Calculations on BeZn2S2Se (P3m1) with r²SCAN yield a volume of 19 Å³ per atom.

Calculations on AlY₂N₃ (No. 139) with PBE yield a volume of 13 Å³ per atom.

Calculations on WMoSrBaO₈ (No. 82) with PBEsol yield a volume of 15 Å³ per atom.

Calculations on Ti₃TaSi₄ (No. 47) ([100] axis strained uniaxially by -1.5%) with PBEsol yield a volume of 14 Å³ per atom.

With BLYP, we obtain for AlSc₃N₄ (No. 123) a volume of 11 Å³ per atom.

Calculations on AlGa₄P₂As₃ (No. 160) with PW91 yield a volume of 23 Å³ per atom.

Calculations on SrLiMnAs2 (I-4m2) with PET-OMat-S (machine-learned potential) yield a volume of 21 Å³ per atom.

Calculations on TlAgLu₂ (No. 225) with PBEsol yield a volume of 23 Å³ per atom.

Calculations on Nb4TaN5 (I4/mmm) with r²SCAN yield a volume of 11 Å³ per atom.

With PBE+D3(BJ), we obtain for MoW₃Se₈ (No. 194) a volume of 20 Å³ per atom.

Calculations on cubic perovskite CsGeBr₃ (at 0.5 GPa) with PET-OMat-S (machine-learned potential) yield a volume of 35 Å³ per atom.

With PBEsol, we obtain for InAs ((111)-plane biaxial strain: -1.2%) a volume of 28 Å³ per atom. In the lab, unstrained InAs (F-43m) shows a volume of 27.79 Å³/atom (diffraction).